GFN1-xTB (tight binding) predicts that GeBi2Te4 (R3m) (R3m order with 20% unlike pairs) has a volume of 28.4 Å³/atom. As measured, GeBi2Te4 (R-3m) has a volume of 29.61 Å³/atom (diffraction).

CAM-B3LYP predicts that orthorhombic perovskite O3SrZr (Pnma) (+1.2% uniaxial strain along [100]) has a volume of 14.0 Å³/atom. Experimentally, unstrained O3SrZr (Pnma) has a volume of 13.79 Å³/atom (diffraction).